First-principles data

| crystal | symmetry | system | theory | remark | result | expt. |
|---|---|---|---|---|---|---|
| trigonal Pb₇NaK | P3m1, trigonal | - | r2SCAN | - | electronic DOS in a window of about ±0.4 eV centered on the Fermi energy 0.476 states/eV per atom | - |
| tetragonal RuTiSr₂O₆ | I4/m, tetragonal | neutral vacant oxygen site (site 2 of 2), 30-atom cell, from the pure elements | PBE | - | defect formation enthalpy ΔHf 4.06 eV | - |
| (010) monoclinic TiSc₂SiO₇ surface | Cm, monoclinic | 8.6 Å film | LDA | - | valence band maximum below the vacuum level 6.68 eV | - |
| trigonal Al₂GaN₃ | P3m1, trigonal | substitutional mercury on the aluminum site (site 3 of 4), 1 in 16 | PBEsol | - | ΔE_sub 7.09 eV | - |
| monoclinic AlInTe₃ | Cm, monoclinic | - | PBE+D3(BJ) | - | electronic DOS in a window of about ±0.2 eV centered on the Fermi energy 0.279 states/eV per atom | - |
| HfMoS4 | Pm | sheet, 2 layers | PBE+D3(BJ) | - | cleavage energy Ecl 0.53 J/m^2 | - |
| (100) tetragonal Ga₂InSb₃ surface | I4̄m2, tetragonal | 8.9 Å film | HSE06 | - | E_vac − E_CBM 3.74 eV | - |
| BaSrZr2O6 | Fm-3m | - | rigid-ion Morse (force field) | - | bulk modulus 181 GPa | - |
| (010) monoclinic AlBN₂ surface | Cm, monoclinic | 8.2 Å film | optB88-vdW | doubtful: it includes the strain energy of another functional's geometry | surface formation energy 1.67 J/m^2 | - |
| trigonal Al₃NPAs | P3m1, trigonal | substitutional germanium on the arsenic site, 25% Ge | r2SCAN | - | calculated electronic gap between occupied and empty levels 0.000 eV | - |
| tetragonal WLi₄O₄ | I4/m, tetragonal | - | PBE | doubtful: it includes the strain energy of another functional's geometry | ΔEf -1.91 eV per atom | - |
| SrSi2 | P4332 | - | r2SCAN+rVV10 | - | ΔEf -0.45 eV per atom | SrSi2 (I41/amd): formation enthalpy = -120.9 kJ/mol (298 K, Knudsen effusion mass spectrometry and weight loss) |
| trigonal Al₂NP | P3m1, trigonal | substitutional mercury on the aluminum site (3-fold site), 1 in 18 | LDA | - | ΔE_sub 1.94 eV | - |
| trigonal ZrSSe | P3m1, trigonal | atomically thin sheet, 2 layers | PBE+D3(BJ) | doubtful | E_vac − E_CBM 5.20 eV | - |
| hexagonal Mo₃WSe₈ | P6̄m2, hexagonal | neutral vacant selenium site (site 3 of 4), 36-atom cell, from the pure elements | rev-vdW-DF2 | - | defect formation enthalpy ΔHf 2.97 eV | - |
| orthorhombic Co₃NbTa₂Ge₂Si | Amm2, orthorhombic | - | PBE | doubtful: the average over energy may be far from the value at the Fermi level itself, and can even change the other way | electronic DOS in a window of about ±0.4 eV centered on the Fermi energy 0.766 states/eV per atom | - |
| (101̄0) wurtzite BP surface | - | 16.5 Å film | PBE+D4 | - | calculated E_gap 0.50 eV | bulk BP (zinc blende, F-43m): band gap = 2.0 eV |
| AlB2N3 | Imm2 | (100) surface, 4.1 Å film | PBE | - | average distance from each atom to its closest neighbor 1.554 Å; film thickness (nucleus to nucleus) 2.862 Å; minimum atomic pair distance r_min 1.455 Å | - |
| monoclinic Ga₂Te₂ClI | P2/m, monoclinic | - | HSE06@PBE | - | calculated E_gap 2.30 eV | - |
| tetragonal InRuZrMg | P4mm, tetragonal | - | PET-OMat-S (machine-learned potential) | - | V/N 19.4 Å³ per atom | - |
| (001) monoclinic VTiSi₄ surface | P2/c, monoclinic | 4.1 Å film | PBE | - | E_vac − EF 3.86 eV | - |
| W₃S₅Te | - | neutral vacant tungsten site (next to 5 S and 1 Te) in a sheet, 27-atom cell | r2SCAN | doubtful | E_vac − E_CBM 4.85 eV | - |
| Ga2AlAs3 | P3m1 | neutral Ga-on-As antisite (next to 1 Al and 3 Ga), 54-atom cell | optB86b-vdW | - | maximum atom-resolved spin moment 0.000 μ_B | - |
| MoVSe4 | P-6m2 | Bi substituting for Mo, 1 in 4 | PET-OMat-S (machine-learned potential) | doubtful: it includes the strain energy of another functional's geometry | ΔE_sub 4.68 eV | - |